| Crystal | Space group | Case | Functional | Theoretical band gap [eV] | experimental value |
|---|---|---|---|---|---|
| InScZr | P6_3/mmc, No. 194 | - | HSE06 | 0.00 | - |
| Au2Si2Tb(100) surface | I4/mmm, No. 139 | film thickness 6.4 Å | HSE06 | 0.00 | - |
| Ge2NiPt(010) surface | P2_1/m, No. 11 | film thickness 5.4 Å | HSE06 | 0.00 | - |
| Pt3Ti | - | film with its surfaces parallel to the (100) planes, roughly 8 Å in thickness, outermost Pt sites occupied by Pd | r2SCAN | 0.00 | - |
| Ba3CuPd3 | - | film with its surfaces parallel to the (001) planes, ca. 15 Å thick, in the ordered crystal's own setting, outermost Pd sites occupied by Au | HSE06 | 0.00 | - |
| LaPd2Sb2Zr | - | film with its surfaces parallel to the (11-20) planes, ca. 9 Å thick, in the ordered crystal's own setting, outermost La sites occupied by Gd | HSE12 | 0.00 | - |
| Al2B3GaN6 | P31m, No. 157 | - | GW (G₀W₀@PBE) | 5.43 | - |
| ordered Sn0.5Ge0.5Se0.5Te0.5(11-20) surface | R3m, No. 160 | film thickness 4.2 Å | HSE06@PBE | 1.37 | - |
| La2TaN3O | Immm | (100) surface, 7.9 Å film | HSE06 | 1.95 | - |
| IrPd2Sn4 | - | film with its surfaces parallel to the (10-11) planes, ca. 11 Å thick, in the ordered crystal's own setting, outermost Sn sites occupied by Ga | r2SCAN | 0.00 | - |
| MgCd4S5 | I-4m2 | (100) surface, 4.1 Å film | mBEEF | 2.77 | - |
| Hf3N4Nb(11-20) surface | R-3m, No. 166 | film thickness 6.3 Å | r2SCAN+rVV10 | 0.00 | - |
| Mg2TaN3 | C2/c | (110) surface, 5.0 Å film | HSEsol | 2.87 | - |
| Mg4ZrZn5 | P4/mmm | - | HSE06 | 0.00 | - |
| ordered Mg0.4Cd0.2Zn0.4Se(100) surface | I-4m2, No. 119 | film thickness 4.1 Å | HISS | 3.57 | - |
| CdF6KLa | P-6, No. 174 | - | HSE06 | 7.13 | - |
| anti-B-sesquioxide-type Mg3N2 | C2/m, No. 12 | - | HSE06 | 2.66 | Mg3N2 (Ia-3): band gap 2.8 eV |
| Pb2SnSSe2 | Imm2 | - | HSE06 | 0.33 | - |
| BaBi2O4 | C2/m, No. 12 | - | MS0 | 2.65 | - |
| LaRhSn(10-10) surface | P-62m, No. 189 | film thickness 12.8 Å | r2SCAN | 0.00 | bulk LaRhSn (ZrNiAl type, P-62m): band gap 0 eV (a metal, no gap) |
| CsF2(001) surface | I4/mmm, No. 139 | film thickness 14.2 Å | vdW-DF3-opt1 | 0.60 | - |
| alpha-Bi2Te3 | - | - | HSE06 | 0.80 | band gap 0.15 eV (rhombohedral tetradymite, spectroscopy) |
| Cs2I6Th | P-3m1, No. 164 | - | HSE06 | 4.07 | - |
| AlGa5N3Sb3(010) surface | Cm, No. 8 | film thickness 11.1 Å | HSE06 | 1.37 | - |
| CuLaMgZn(110) surface | F-43m, No. 216 | film thickness 9.7 Å | HSE06 | 0.00 | - |
| CoNi3Pt4 | P1, No. 1 | - | HSE06 | 0.00 | - |
| Br4Cs2Pb(100) surface | C2/m, No. 12 | film thickness 12.5 Å | HSE06 | 3.87 | - |
| Pd3PtGe2 | C2/c | (001) surface, 5.7 Å film | r2SCAN | 0.00 | - |
| LaSi2SrZn2 | P-3m1, No. 164 | - | HISS | 0.00 | - |
| AlNZr3(110) surface | Cmcm, No. 63 | film thickness 12.8 Å | WC | 0.00 | - |
| LiNbO2 | R3m | - | HISS+SOC | 2.70 | - |
| LaRu2Al2B | P4/mmm | - | PBEsol+DMFT | 0.00 | - |